DFT results

## cubic CaSiO3 perovskite (Pm-3m, No. 221), Fe on the Ca site (Fe_Ca), sublattice concentration 1/8
r2SCAN results
lattice parameter along the a axis: 3.567 Å
per-atom volume change ΔV/V0: -0.711 %

## Hf2TiTaN (P4/mmm, No. 123), Zr on the Hf site (Zr_Hf), sublattice concentration 1/12
r2SCAN results
substitution energy: 0.04 eV

## K3TiNb2O9 (P-3m1, No. 164)
HISS results
electronic DOS in a window of about ±0.4 eV centered on the Fermi energy: 0.319 states/eV per atom

## Mg4In5Ga(100) (P-1, No. 2), 10.2 Å thick layer
r2SCAN results
average distance from each atom to its closest neighbor: 3.019 Å
height difference between the highest and lowest nuclei in the film: 9.113 Å
separation of the closest pair of atoms: 2.938 Å

## Nb5Pt4Cu (P4/mmm), (110) surface, 5.9 Å film
r2SCAN results
work function φ: 4.33 eV

## Ca2AuBi(110) (Fm-3m, No. 225), 5.3 Å thick layer
HSE12 results
calculated band-gap energy: 0.62 eV

## MnFe2ZnN (P4/mmm, No. 123)
r2SCAN results
calculated band-gap energy: 0.00 eV

## Ti5TaN6(010) (C2/m, No. 12), 13.5 Å thick layer
HSE06 results
remark: doubtful: it includes the strain energy of another functional's geometry
surface energy σ: 2.67 J m-2

## Sc4RhPt2Pd (R-3m, No. 166), neutral Sc-site vacancy (V_Sc) (next to 3 Pd, 4 Pt and 1 Rh), 32-atom simulation cell
HSE06 results
electronic DOS in a window of about ±0.4 eV centered on the Fermi energy: 0.462 states/eV per atom

## V4Cr3Ru (Pmmm, No. 47)
PBEsol results
electronic DOS in a window of about ±0.4 eV centered on the Fermi energy: 0.682 states/eV per atom
Hill-averaged shear modulus GH: 104.1 GPa
Hill-averaged Young's modulus: 274.4 GPa
VRH Poisson's ratio: 0.319
longitudinal wave velocity of the polycrystalline aggregate: 7.069 km s⁻¹
vt (polycrystal): 3.648 km s⁻¹

## In4Al2As5Sb (P3m1, No. 156), neutral Sb self-interstitial (Sb_i), 36-atom simulation cell
vdW-DF2 results
calculated E_gap (HOMO-LUMO): 0.000 eV

## Zr3N2S (P63/mmc), neutral N interstitial, 48-atom cell, from the pure elements
r2SCAN results
energy of formation: 1.86 eV

## MgTiN2 (R-3m), (11-20) surface, 10.5 Å film
LDA results
electron affinity χ: 3.85 eV

## V4SnC2Se (P-6m2, No. 187), B on the C site (B_C), sublattice concentration 1/8
PBEsol results
electronic DOS in a window of about ±0.4 eV centered on the Fermi energy: 0.723 states/eV per atom

## La8CoPd3 (R-3m, No. 166)
WC results
electronic DOS in a window of about ±0.4 eV centered on the Fermi energy: 1.159 states/eV per atom

## ScPd6Ga2(100) (C2/m, No. 12), 7.6 Å thick layer
PBEsol results
calculated band-gap energy: 0.00 eV

## MgLaIr2Ge2 (P-3m1), Zr substituting for La, 1 in 6
PET-OMat-S (machine-learned potential) results
substitution energy: 2.49 eV

## FeGa5 (I4/mcm), Al substituting for Fe, 1 in 8
PBEsol results
substitution energy: 0.83 eV

## KTaO3(110) (C2/c, No. 15), 7.8 Å thick layer
HISS results
calculated lowest direct bandgap: 5.719 eV
measured: bulk KTaO3 (Pm-3m): smallest direct gap = 4.15 eV (295 K, spectroscopic ellipsometry)

## RbC3O3 (C2/m), neutral Rb vacancy, 28-atom cell
r2SCAN+D4 results
total magnetic moment per cell: 1 Bohr magnetons
highest spin magnetic moment among all atomic sites: 0.101 Bohr magnetons

## Ba2CuO3 (Immm)
LDA results
electronic DOS in a window of about ±0.4 eV centered on the Fermi energy: 0.127 states/eV per atom

## TiMo2SiC4 (P3m1)
PBEsol results
lowest zone-center optical phonon frequency (negative if imaginary): 110.9 cm^-1

## TaS2 (Cmcm, No. 63)
rev-vdW-DF2 results
average volume per atom: 19.1 Å³/atom
measured: TaS2 (Fmm2): volume = 35.06 Å³/atom (diffraction)

## RbMgBO3 (P213, No. 198)
vdW-DF results
calculated width of the largest electronic gap close to EF: 4.739 eV
calculated E_gap (HOMO-LUMO): 4.739 eV

## Pt5NiGe4 (Amm2)
r2SCAN+SOC results
electronic DOS in a window of about ±0.4 eV centered on the Fermi energy: 0.405 states/eV per atom

## rock-salt GaP(001), 5.1 Å thick layer
rSCAN results
work function φ: 5.45 eV
measured: GaP (F-43m): work function = 4.8 eV

## W4C3 (R-3m, No. 166)
r2SCAN results
lattice parameter along the a axis: 3.022 Å
c-axis lattice parameter: 29.91 Å

## RhAl8(001) (I4/mmm, No. 139), 7.9 Å thick layer
PBEsol results
work function φ: 4.40 eV

## HfTaNb (P3m1), Ti substituting for Nb, 1 in 9
MS1 results
electronic DOS in a window of about ±0.4 eV centered on the Fermi energy: 1.225 states/eV per atom

## CaIrNi (C2/m, No. 12)
r2SCAN+rVV10 results
electronic DOS in a window of about ±0.4 eV centered on the Fermi energy: 0.677 states/eV per atom

## La2ScTiO6 (P21/c), (010) surface, 11.3 Å film
r2SCAN+D3(BJ)-ATM results
ionization potential: 2.87 eV

## Cd5S3Te2 (R3m), I substituting for S (site 2 of 3), 1 in 12
vdW-DF3-opt1 results
remark: doubtful: it includes the strain energy of another functional's geometry
substitution energy: 0.64 eV